{"formula": "B2 AuMg", "case": "(110) surface, 13.8 Å film", "xc": "PBE+D3(BJ)", "work function [eV]": 4.16}
{"formula": "tungsten (W)", "case": "(111) surface, 5.5 Å film", "experiment": "work function = 4.6 eV ((111) face, clean substrate before CO adsorption)", "xc": "revPBE", "work function [eV]": 4.06}
{"formula": "ordered W₀.₅Mo₀.₅C", "sg": "#164", "case": "(101̄0) surface, 7.6 Å film", "xc": "PBEsol", "work function [eV]": 4.87}
{"formula": "PdNi", "sg": "R-3m", "case": "(11-20) surface, 9.4 Å film", "xc": "PBE", "work function [eV]": 4.61}
{"formula": "RuIr", "sg": "#187", "case": "(112̄0) surface, 6.8 Å film", "xc": "LDA", "work function [eV]": 4.62}
{"formula": "4H-Ag", "sg": "P63/mmc", "case": "(0001) surface, 7.0 Å film", "experiment": "Ag (Fm-3m): work function = 4.7 eV (photoelectric)", "xc": "PBE+D3(BJ)", "remark": "doubtful: the k-mesh, or the interpolation on it, may be too coarse", "work function [eV]": 4.50}
{"formula": "AuCuSn2", "sg": "P-3m1", "case": "(10-10) surface, 3.7 Å film", "xc": "PBEsol", "work function [eV]": 4.39}
{"formula": "BaMn₂P₂", "sg": "#139", "case": "(101) surface, 10.8 Å film", "xc": "PBEsol", "work function [eV]": 3.96}
{"formula": "Cr2CO", "sg": "P-6m2", "case": "(11-20) surface, 5.4 Å film", "xc": "AM05", "remark": "doubtful", "work function [eV]": 4.42}
{"formula": "vanadium dioxide(R)", "case": "(001) surface, 4.2 Å film", "experiment": "VO2 (P21/c): work function = 4.81 eV", "xc": "LDA", "work function [eV]": 4.67}
{"formula": "YCI", "sg": "#12", "case": "sheet, 2 layers", "xc": "PBE+D3(BJ)", "work function [eV]": 4.36}
{"formula": "LaFeSi", "sg": "#129", "case": "(100) surface, 10.1 Å film", "experiment": "LaFeSi (P4/nmm): work function = 3.2 eV (powder)", "xc": "LDA", "work function [eV]": 3.43}
{"formula": "TlBiTe2", "sg": "R-3m", "case": "(10-10) surface, 4.0 Å film", "xc": "PBE", "work function [eV]": 4.83}
{"formula": "TaNb₂WO₈", "sg": "#35", "case": "(010) surface, 3.5 Å film", "xc": "PBEsol", "work function [eV]": 5.17}
{"formula": "HfPdBi", "sg": "#107", "case": "(110) surface, 14.3 Å film", "xc": "WC", "work function [eV]": 4.05}
{"formula": "Li₂ZnGe", "sg": "#216", "case": "(110) surface, 8.6 Å film", "xc": "PBE", "work function [eV]": 3.32}